Computed values

Within MACE-MPA-0 (machine-learned potential), NbIr3AlSi (#139) is found to have a speed of sound (shear waves, polycrystal) of 2.864 km s⁻¹ and a Debye characteristic temperature from elastic data of 394.4 K.
Within DFT (PBEsol), a Cr2As(001) slab (#129) (12.4-Å-thick slab) is found to have a density of states N(E) averaged over approximately EF ± 0.2 eV of 0.735 states/eV per atom, a spin polarisation near the Fermi level of -5.06 % and a maximum atom-resolved spin moment of 1.889 μB.
A sheet of Nb3ReSe8 (Cm) (1 layer) was studied in rVV10, where its cleaving energy equals 0.47 J/m^2.
Within r2SCAN meta-GGA, Ga substituting for Zn in Cu2ZnSnS4 (Pmn21) (1 in 4) is found to have a substitution energy E_sub of 1.00 eV.
The (110) surface of TaNO (I41md) (9.7 Å film) was studied in HSEsol+SOC, where its calculated energy band gap equals 3.13 eV. Experiment gives bulk TaNO (P21/c) a band gap of 2.5 eV (approximate value).
Within CAM-B3LYP, ilmenite-type CdSnO3 is found to have a calculated energy band gap of 5.83 eV. When CdSnO3 (R-3) is measured, the band gap is 3.07 eV (ilmenite).
Within r2SCAN-L, a neutral Cu vacancy in InAuCuBi (P3m1) (36-atom cell) is found to have a density of states N(E) averaged over approximately EF ± 0.4 eV of 0.394 states/eV per atom.
ordered Zr1.5Ti1.5TaSi4 (#6) was studied in r2SCAN-L, where its density of states N(E) averaged over approximately EF ± 0.4 eV equals 0.482 states/eV per atom.
Within MS-PBEl, an ordered W0.6Mo0.4(0001) slab (#166) (13.6-Å-thick slab) is found to have a work function of 4.14 eV.
Within CAM-B3LYP, X1-Lu2SiO5 is found to have a calculated widest DOS gap near the Fermi level EF of 9.492 eV and a calculated energy gap between occupied and unoccupied states of 9.492 eV. Experiment gives Lu2SiO5 (C2/c) an optical gap of 6.6 eV (8 K).
Within HSE06 hybrid DFT, HfTaGe (#139) (remark: doubtful: it includes the strain energy of another functional's geometry) is found to have an E_f of -0.67 eV per atom.
Within r2SCAN meta-GGA, a Co2Hf3Si4(110) slab (#12) (14.2-Å-thick slab) is found to have a density of states N(E) averaged over approximately EF ± 0.2 eV of 0.584 states/eV per atom.
Nb4Mo3Ru (#47) was studied in DFT (PBEsol), where its calculated energy band gap equals 0.00 eV.
Within r2SCAN+rVV10, a neutral W vacancy (site 3 of 3) in W3VS5Se3 (Pm) (24-atom cell, from the pure elements) is found to have an E_f of 5.50 eV.
A neutral C-on-N antisite defect (C(N)) in Y6C2N (#12) (36-atom supercell, elemental reference states) was studied in DFT (PBEsol), where its E_f equals 2.63 eV.
Within PET-MAD-S 1.6 (machine-learned potential), a ScZrGe4(010) slab (#38) (5.7-Å-thick slab) is found to have a surface energy γ of 1.69 J/m^2.